Q: What does PBEsol give for scheelite-type BaMoO4 [I41/a]?
A: The volume is 16 Å³ per atom.
In experiments on BaMoO4 (I41/a), the volume is 16.67 Å³/atom (298 K, diffraction).

Task: estimate the r2SCAN result for La$_{2}$AsTe [Pmmn].
Answer: volume 32 Å³ per atom

Q: What does HSE06+D3 give for hafnium(IV) selenide [R-3m]?
A: The volume is 26 Å³ per atom.

Q: What does MACE-MPA-0 (machine-learned potential) give for TiGeO$_{4}$ [I-4m2]?
A: The volume is 11 Å³ per atom.

Q: What does r2SCANh give for MgZnGeSiAs4 [I-4]?
A: The volume is 23 Å³ per atom.

Task: estimate the MACE-MPA-0 (machine-learned potential) result for SrPt2GaAl [I-4m2].
Answer: volume 20 Å³ per atom

Q: What does PBEsol give for Ta$_{2}$AlC [Cmcm]?
A: The volume is 14 Å³ per atom.

Task: estimate the r2SCAN result for Ga2SiTe [I-42d].
Answer: volume 26 Å³ per atom